First-principles data

ScPdSb (scandium palladium antimonide) (F-43m), cell parameters taken from ScNiSb by GGA-PBEsol → avg. NN distance rNN 2.613 Å, average distance from the Pd site to its 8 nearest neighbors 2.613 Å
La-Pd-Ni-Al compound La2PdNiAl6 (P4mm) by GGA-PBE → volume 20.0 Å³ per atom
Ca-Zr-Pd-Pb compound CaZrPd2Pb (Cmmm), pressurized to 2 GPa by PW91 (remark: doubtful: the k-mesh, or the interpolation on it, may be too coarse) → electronic DOS in a window of about ±0.2 eV centered on the Fermi energy 0.503 states/eV per atom
CuBaGaF6 (copper barium gallium fluoride) (P312) by PET-MAD-S 1.6 (machine-learned potential) → volume 15.9 Å³ per atom
SnSiSe4 (Cmmm) by MACE-MPA-0 (machine-learned potential) → volume 25.0 Å³ per atom
thortveitite-type Y2Si2O7 by GGA-PBEsol → E_form -3.34 eV/atom
NiAs-type CrAs by GGA-PBEsol → electronic DOS in a window of about ±0.2 eV centered on the Fermi energy 0.607 states/eV per atom, average band velocity magnitude at EF 3.696 10⁵ m/s, spin polarisation in the vicinity of the Fermi level 22.00 %, largest local spin magnetic moment μ_spin 2.289 Bohr magnetons; vs observed: CrAs (phase not stated): ordered moment = 1.7 μB (for Cr, helimagnetic, ambient pressure, neutron diffraction)
MnZnAl4Te8 (manganese zinc aluminum telluride) (C2) by GGA-PBEsol → volume 30.0 Å³ per atom
Sc2AgCuCl8 (scandium silver copper chloride) (P-4), under biaxial strain of +3% in the (110) plane by SevenNet-l3i5 (machine-learned potential) → strain energy per atom 1.241 meV/atom, direction-averaged in-plane stress σip (positive for tension) 0.234 GPa
Fe2GaN (iron gallium nitride) (P2_1), under biaxial strain of +2% in the (010) plane by PET-OMat-S (machine-learned potential) → volume 11.3 Å³ per atom
Gd-Ni-Al compound Gd4Ni3Al16 (P4/mmm) by PBE+U → magnetization M 0.00 Bohr magnetons per atom
Lu-Hf-Zr compound LuHf2Zr (Pmm2) by LDA → electronic DOS in a window of about ±0.2 eV centered on the Fermi energy 0.746 states/eV per atom, average band velocity magnitude at EF 2.931 10⁵ m/s
Ni-Al compound NiAl5 (R-3c) by MACE-MPA-0 (machine-learned potential) → polycrystalline shear modulus in the Voigt-Reuss-Hill approximation 20.43 GPa, Young's modulus (Voigt–Reuss–Hill average) 57.23 GPa, elastic tensor component C11 135.7 GPa, elastic tensor component C12 83.75 GPa, elastic tensor component C13 80.68 GPa, elastic tensor component C33 110.7 GPa
ZrGeO4 (Pmc21) by rigid-ion Morse (force field) (remark: doubtful: it relaxed to a cell whose proportions differ from the given one's by over 8%) → polycrystalline shear modulus in the Voigt-Reuss-Hill approximation 97.43 GPa, Young's modulus (Voigt–Reuss–Hill average) 248.2 GPa, Poisson's ratio (Voigt–Reuss–Hill average) 0.274, speed of sound (longitudinal, polycrystalline) 7.544 km/s, aggregate shear-wave velocity VS 4.210 km/s, Debye temperature from elastic constants 618.8 K
Ba3HfTi2O9 (barium hafnium titanium oxide) (P4/mmm) by PBE+U (remark: doubtful) → harmonic mean of the directional hole effective masses 1.206 m_0
Sn3GeS8, two-dimensional structure, +1% uniaxial strain along the shortest lattice vector by r²SCAN (remark: doubtful) → harmonic mean of the directional hole effective masses 0.442 m_0
B2NP (P3m1) by LDA → E_form -0.58 eV/atom
AgBiMn2O6 (silver bismuth manganese oxide) (Cmmm) by PBE+U → calculated band gap on the k-point mesh, which may exceed the true gap (0 if below 0.1 eV) 0.00 eV
SnO (R-3m), on the lattice of NiO by PET-OMat-S (machine-learned potential) → elastic tensor component C11 86.42 GPa, elastic tensor component C12 389.5 GPa, elastic tensor component C13 664.1 GPa, elastic tensor component C33 -185.2 GPa, elastic tensor component C44 120.8 GPa
MgSn3Zn2O6 (magnesium tin zinc oxide) (P3m1) by rVV10 → lattice parameter along the a axis 3.404 Å, lattice constant c 19.17 Å, ρ 5.242 g/cm3, avg. NN distance rNN 2.097 Å
WMoTe4 (tungsten molybdenum telluride) (P-3m1) by rev-vdW-DF2 → volume 25.4 Å³ per atom
CdZnSSe (P3m1) by PBE0 → calculated Eg 2.39 eV; vs observed: Cd0.5Zn0.5S0.5Se0.5 (wurtzite, P63mc): band gap = 2.43 eV (film, 300 K, optical transmission)
TiCrO4 (titanium chromium oxide) (Pmn2_1) by GGA-PBE (remark: doubtful: it includes the strain energy of another functional's geometry) → E_form -2.42 eV/atom
BiFe3F12 (bismuth iron fluoride) (Im-3m) by PBE+U → volume 17.0 Å³ per atom
AuMgPt4 (P-6) by PW91 → electronic DOS in a window of about ±0.2 eV centered on the Fermi energy 0.636 states/eV per atom
BaMnSTe (Pmm2) by GGA-PBEsol → electronic DOS in a window of about ±0.2 eV centered on the Fermi energy 0.343 states/eV per atom, spin polarisation in the vicinity of the Fermi level -32.96 %, largest local spin magnetic moment μ_spin 4.083 Bohr magnetons
SnMoS4 (tin molybdenum sulfide) (P3m1) by PET-OMat-S (machine-learned potential) (remark: doubtful: it includes the strain energy of another functional's geometry) → E_form -0.38 eV/atom
MgHgS2 (magnesium mercury sulfide) (P-4m2), -3.6% (001) biaxial strain, out-of-plane dimension fixed by HSE06@PBE → calculated smallest direct gap 2.316 eV
Co4Al3Si (cobalt aluminum silicide) (R3), under biaxial strain of +0.8% in the (0001) plane by GGA-PBEsol (remark: doubtful) → volume 11.5 Å³ per atom
K4BePAs (R3m) by PET-MAD-S 1.6 (machine-learned potential) → volume 32.9 Å³ per atom
CrWVO6 (chromium tungsten vanadium oxide) (P-42_1m), under biaxial strain of +1.2% in the (001) plane by MACE-MPA-0 (machine-learned potential) → strain energy per atom 2.913 meV/atom, direction-averaged in-plane stress σip (positive for tension) 3.437 GPa
YLuAl2O6 (yttrium lutetium aluminum oxide) (P-3m1) by GGA-PBE → E_form -3.30 eV/atom